Simulation summary

| formula | symmetry | case | method | result | lab value |
|---|---|---|---|---|---|
| AgI | F-43m, cubic | - | PBEsol | isotropic shear modulus μ (Hill approximation) 6.43 GPa; Hill Young's modulus E<sub>H</sub> 18.16 GPa; C<sub>11</sub> 39.03 GPa; C<sub>12</sub> 32.13 GPa; C<sub>44</sub> 9.74 GPa; highest Γ-point phonon frequency of the simulation cell 122.2 cm⁻¹ | AgI (β, P63mc): shear modulus = 4.4 GPa, Young's modulus = 12 GPa |
| ordered Cs<sub>0.25</sub>Rb<sub>0.75</sub>H | Pm-3m, cubic | - | SevenNet-0+D3(BJ) (machine-learned potential) | isotropic shear modulus μ (Hill approximation) 6.87 GPa; Hill Young's modulus E<sub>H</sub> 17.82 GPa; highest Γ-point phonon frequency of the simulation cell 492.0 cm⁻¹; mixing energy relative to CsH and RbH in the Fm-3m structure 4.337 meV atom⁻¹ | - |
| Nb<sub>3</sub>V(100) slab | Pmma, orthorhombic | t<sub>film</sub> = 6.4 Å | PBE | near-Fermi-level density of states (DOS, window half-width ≈ 0.2 eV) 1.675 states/eV per atom | - |
| zinc-blende HfC | F-43m | (110) surface, 14.1 Å film | HSE06@PBE | computed lowest direct bandgap 1.103 eV | - |
| Pt2NiTe3 | C2/m | - | MACE-MPA-0 (machine-learned potential) | formation energy -0.3 eV per atom | - |
| WSiGe(010) slab | Pmmn, orthorhombic | t<sub>film</sub> = 16.0 Å | PBEsol | mean nearest-neighbour distance 2.606 angstrom; film thickness measured between the outermost atomic centers 14.95 angstrom; closest atom–atom distance 2.503 angstrom | - |
| wurtzite BP | - | - | PET-OMAD-S (machine-learned potential) | average volume per atom 12 Å^3/atom | BP (F-43m): volume = 11.68 Å³/atom (diffraction) |
| ordered Cd<sub>0.5</sub>Zn<sub>0.5</sub>S | P3m1, trigonal | gold at the cadmium position (site 1 of 2), dopant: Au, 25% | PBEsol | computed energy of the lowest unoccupied state relative to the highest occupied state 0.000 eV | - |